CsLaP4O12 [P21] by r2SCAN meta-GGA -> atomic volume 16.6 Å^3/atom [lab value: volume 16.23 Å³/atom (293 K, diffraction)]